First-principles data

compound  symmetry  theory  calculated band gap [eV]  measured
BaLi₂GeS₄  I4̄2m  PBE  2.1  band gap 3.66 eV (powder)